Computed values

Calculations on 2H-WSe2 with vdW-DF3-opt2 yield a formation energy from the elements of -0.56 eV atom⁻¹. As measured, it has a formation enthalpy of -185.3 kJ/mol (298 K).